First-principles data

Within optB88-vdW, Cu at the Au position (11-fold site) in Au2Zn3Sn2 (space group P63/mmc) (1 of 12 replaced) (remark: doubtful: it includes the strain energy of another functional's geometry) is found to have a substitution energy of 0.35 eV. Si at the Ge position (5-fold site) in La3Pd4Ge4 (space group C2/m) (1 of 12 replaced) was studied in DFT-PBEsol, where its unit cell dimension a equals 5.990 Å, its unit-cell parameter b equals 25.12 Å, its unit cell dimension c equals 4.148 Å, its average distance from the impurity site to the 5 nearest atoms equals 2.443 Å and its ΔV/V (per-atom volumes) equals -0.317 %. Within DFT-PBEsol, Ta5Mo4 (101) (space group I4/mmm) (12.1 Å thick film) is found to have a density of states within about 0.2 eV of the Fermi energy of 0.858 states/eV per atom. Within DFT-PBEsol, VFePtPd (100) (space group I-4m2) (7.5 Å thick film) (remark: doubtful) is found to have a specific surface energy of 2.53 J/m^2. Within DFT-HSE06, a slab model of the (001) surface of V2W5 (~14 Å slab cut parallel to {310} of the cubic parent structure, with Ta occupying the outermost W sites) is found to have a density of states within about 0.2 eV of the Fermi energy of 0.544 states/eV per atom. Within DFT-r2SCAN, V2Ru2Ga (010) (space group Cmcm) (10.6 Å thick film) is found to have a specific surface energy of 3.31 J/m^2. Within DFT-r2SCAN, a neutral H interstitial in WB4 (space group P63/mmc) (40-atom host supercell, W-rich regime) is found to have a ΔEf of 0.80 eV. Within DFT-PBEsol, HAlTeO5 (space group C2/c) is found to have an E_form of -1.56 eV per atom. A neutral missing As atom in Fr3As (space group P63/mmc) (24-atom host supercell, As-rich regime) was studied in DFT-HSE06 (remark: doubtful: it includes the strain energy of another functional's geometry), where its ΔEf equals 1.83 eV. Within DFT-PBEsol, a neutral missing As atom (site 5 of 5) in ordered InP0.375As0.625 (space group R3m) (48-atom supercell, referenced to the pure elements) (remark: doubtful) is found to have a ΔEf of 2.19 eV. Within PET-OMAD-S (machine-learned potential), substitutional Si in fcc Pd (1 of 27 replaced) is found to have a substitution energy of -2.04 eV. A neutral missing S atom (site 4 of 4) in Zr2TiS4Se2 (space group Cm) (cell size N_atoms = 36) was studied in HLE16, where its cell spin magnetic moment equals 2.002 μB and its maximum site-projected spin moment equals 0.895 μB. Within r²SCAN0, MgPb4Se5 (space group C2/m) is found to have a calculated largest Eg near the Fermi energy of 1.482 eV and a calculated occupied-unoccupied gap of 1.482 eV. A neutral O vacancy in BaLaNO (space group Pmc21) (32-atom cell, from the pure elements) was studied in MACE-MPA-0 (machine-learned potential) (remark: doubtful: it relaxed to a cell whose proportions differ from the given one's by over 8%), where its ΔEf equals 5.76 eV. A neutral missing Sb atom (site 4 of 6) in In3Ga4AsSb6 (space group Cm) (cell size N_atoms = 42) was studied in DFT-PBEsol, where its mean outward relaxation of the nearest neighbours around the defect equals -0.483 Å and its greatest distance moved by any host atom equals 0.937 Å. Within HISS+SOC, InAlO3 (100) (space group Pnma) (10.5 Å thick film) is found to have a calculated Eg (direct) of 4.325 eV. ZrCo4Ge6 (001) (space group I-42m) (8.5 Å thick film) was studied in DFT (LDA), where its E_vac − EF equals 4.96 eV. Within DFT-r2SCAN, a neutral C interstitial in CaAuAl4Ge2 (space group R-3m) (cell size N_atoms = 32) is found to have a density of states within about 0.4 eV of the Fermi energy of 0.224 states/eV per atom. RbBrF2 (11-20) (space group R-3m) (9.1 Å thick film) was studied in DFT (LDA) (remark: doubtful: it includes the strain energy of another functional's geometry), where its specific surface energy equals 0.16 J/m^2. Sr2Nb2O7 (space group Cmcm) was studied in SevenNet-l3i5 (machine-learned potential), where its average volume per atom equals 14.6 Å³/atom. In the lab, Sr2Nb2O7 (Cmc21) shows a volume of 13.58 Å³/atom (diffraction). The (010) surface of Pb2Sn2HgS5 (space group Cm) (6.2 Å film) was studied in DFT-r2SCAN, where its ionization potential (IP) equals 4.88 eV. Mg4La5Al (110) (space group P4/mmm) (5.5 Å thick film) was studied in PET-OMat-S (machine-learned potential), where its specific surface energy equals 0.71 J/m^2. Pb at the In position (site 1 of 2) in ZnIn2MnO6 (space group R3) (1 of 8 replaced) was studied in DFT-HSE06, where its calculated largest Eg near the Fermi energy equals 1.468 eV, its calculated occupied-unoccupied gap equals 1.084 eV, its cell spin magnetic moment equals 11 μB and its maximum site-projected spin moment equals 2.779 μB. Within DFT-HSE06, Ge at the N position in w-AlN (1 of 24 replaced) (remark: doubtful: it includes the strain energy of another functional's geometry) is found to have a substitution energy of 8.91 eV.